When body-centered cubic K is calculated with HSEsol, the θD is 98.6 K. In experiments on it, the Debye temperature is 100 K (bcc, 298 K).
We ran HSE06+D3 on zircon-type AsO4Y in I4_1/amd and found that its cell volume per atom is 12.8 A^3/atom. In experiments on it, the volume is 12.40 Å³/atom (diffraction).
When rock-salt BaSe in Fm-3m (lattice parameters and atomic positions from r2SCAN+rVV10) is calculated with CAM-B3LYP, the calculated electronic band gap is 5.56 eV. In experiments on it, the band gap is 3.6 eV.
When MgO5Te2 in Pbcn is calculated with DFT-LDA, the cell volume per atom is 13.8 A^3/atom. In the lab, it shows a volume of 14.44 Å³/atom (295 K, diffraction).
We ran revPBE on Ba3Dy2P4S16 in Pbcn and found that its formation energy from the elements is -1.14 eV/atom.
We ran r²SCAN on cubic F3KZn and found that its atomisation energy per atom is 3.83 eV/atom.
When Ba2O11Te2V2 in P2_1/m is calculated with r2SCAN+rVV10, the formation energy from the elements is -2.39 eV/atom.
We ran DFT-LDA on Mg2Si in Fm-3m and found that its TO(Γ) frequency is 287 cm^-1. In the lab, it shows a zone-centre TO phonon of 278 cm⁻¹ (infrared absorption maximum).